Calculated properties

compound	space group	case	lab value	theory	remark	result
rhombohedral ZnPbS₂ (11-20) surface	R3m, no. 160	3.9 Å thick film	-	GGA-PBEsol	-	ionisation energy 5.31 eV
trigonal TiZrHfN₃	P3m1, no. 156	substitutional tin impurity at the hafnium site, 1 out of 4	-	PET-OMat-S (machine-learned potential)	-	substitutional energy 6.37 eV
monoclinic AsP₂N₅	Cm, no. 8	-	-	SevenNet-0 (machine-learned potential)	-	volume per atom 10.3 Å^3/atom
orthorhombic ordered Sn₀.₅Si₀.₅O₂ (0 1 0) surface	Cmmm, no. 65	16.1 Å thick film	-	SevenNet-l3i5 (machine-learned potential)	-	γ_surf 1.17 J/m^2
rhombohedral yttrium monochloride (YCl)	R-3m, no. 166	-	-	MACE-MPA-0 (machine-learned potential)	doubtful: it includes the strain energy of another functional's geometry	formation energy -1.60 eV atom⁻¹
tetragonal ordered Mg₀.₅Zn₀.₅O (1 1 0) surface	P4/mmm, no. 123	10.6 Å thick film	-	rigid-ion Morse (force field)	-	γ_surf 1.05 J/m^2
tetragonal ordered ZnS₀.₅Se₀.₅	P-4m2, no. 115	-0.8% biaxial strain in the (001) plane	-	GGA-PBEsol	-	computed maximum gap around the Fermi energy 1.548 eV; computed electronic gap between occupied and empty levels 1.548 eV
cupric oxide (CuO)	-	(101)-oriented film, around 8 angstroms thick, outermost oxygen swapped out for selenium	-	LDA	-	workfunction 5.03 eV
monoclinic CuAl (0 1 0) surface	P2₁/m, no. 11	5.4 Å thick film	-	GGA-PBEsol	-	γ_surf 1.51 J/m^2
tetragonal GaIn₅Pt₃	I-4m2, no. 119	-	-	GGA-PBE	without LO-TO splitting	highest-frequency Γ mode without LO–TO splitting 160 cm^-1
Sc3InGaN5	R3m	-	-	r²SCAN	-	formation energy -1.30 eV atom⁻¹
GaAl4As5	Cm	-	-	r2SCAN+D4	-	computed VBM–CBM gap 1.80 eV
monoclinic Cd₂SbPS₆	Cm, no. 8	isolated sheet, 2L	-	PBE+D3	doubtful	EA 4.94 eV
tetragonal CuZrSiAs	P4/nmm, no. 129	-	-	PET-OMat-S (machine-learned potential)	-	volume per atom 16.3 Å^3/atom
trigonal Sn₂AuPt	P-3m1, no. 164	-	-	r²SCAN	-	density of electronic states g(E) within roughly 0.2 eV on either side of the Fermi level 0.410 states/eV per atom; average electron speed at the Fermi level 8.158 10⁵ m/s
diaspore (HAlO₂)	-	(0 1 0) facet, 7.1 Å thick film	-	GGA-PBEsol	-	EA 2.62 eV
trigonal Ti₂ZrN₃ (10-10) surface	P-3m1, no. 164	5.3 Å thick film	-	PET-OMat-S (machine-learned potential)	-	γ_surf 2.50 J/m^2
ScIn2Al3N6	P3m1	-	-	GGA-PBE	-	hole effective mass (harmonic mean over directions) 0.508 m0; shear modulus (VRH average) 65.91 GPa; polycrystalline Young's modulus (Hill) 172.9 GPa; C11 252.4 GPa; C12 101.4 GPa; C13 102.0 GPa
PbGeCSi	P3m1	(11-20) surface, 5.7 Å film	-	GGA-PBEsol	-	workfunction 4.85 eV
Zr3GeO8	I-42m	Y substituting for Zr (8-fold site), 1 in 6	-	GGA-PBE	doubtful	total spin moment ms of the cell 0.160 μB; largest atomic spin magnetic moment 0.037 μB
tetragonal perovskite SRO	I4/mcm, no. 140	-	-	GGA-PBEsol	-	formation energy -1.91 eV atom⁻¹
rhombohedral bismuth telluride (Bi₂Te₃)	R-3m, no. 166	substitutional iodine impurity at the tellurium site (3-fold site), 1 out of 21	undoped Bi2Te3 (tellurobismuthite, R-3m): band gap 0.15 eV	PBE+D3(BJ)	-	computed maximum gap around the Fermi energy 0.291 eV; computed electronic gap between occupied and empty levels 0.000 eV
orthorhombic NbTiSi₄	Amm2, no. 38	-	-	PBE+D2	doubtful: it includes the strain energy of another functional's geometry	formation energy -0.50 eV atom⁻¹
tetragonal germanium disulfide (GeS₂)	P4₂/nmc, no. 137	isolated sheet, 2L	-	PBE+D3(BJ)	doubtful	hole effective mass (harmonic mean over directions) 0.698 m0
monoclinic NiPt₃Si₄ (0 1 0) surface	P2₁/m, no. 11	8.8 Å thick film	-	r²SCAN	-	computed VBM–CBM gap 0.00 eV
monoclinic SnHfO₄	P2₁/m, no. 11	-	-	SevenNet-0 (machine-learned potential)	-	volume per atom 11.9 Å^3/atom
Ti2Ru2IrRhAl2	I4mm	-	-	BLYP	-	density of electronic states g(E) within roughly 0.4 eV on either side of the Fermi level 0.297 states/eV per atom
CrIBr₂	-	isolated sheet	-	r²SCAN	-	total magnetic moment per atom 0.75 μB per atom
orthorhombic NiCoAs₂ (0 0 1) surface	Pnnm, no. 58	9.1 Å thick film	-	GGA-PBE	-	average nearest-neighbor distance ⟨dNN⟩ 2.337 angstrom; extent of the slab's atomic coordinates along the surface normal 7.425 angstrom; shortest nearest-neighbor distance 2.246 angstrom
Cd2SeTe	R3m	-	-	PET-OMAD-S (machine-learned potential)	-	volume per atom 31.1 Å^3/atom
B2 NiAl	Pm-3m	(110) surface, 8.2 Å film	work function 4.81 eV (CsCl structure (B2), (110) face, photoemission low-energy cutoff)	optB88-vdW	-	workfunction 4.99 eV
hexagonal thallium (Tl)	P6₃/mmc, no. 194	(11-20) facet, 10.3 Å thick film	-	GGA-PBE	doubtful	density of electronic states g(E) within roughly 0.2 eV on either side of the Fermi level 0.545 states/eV per atom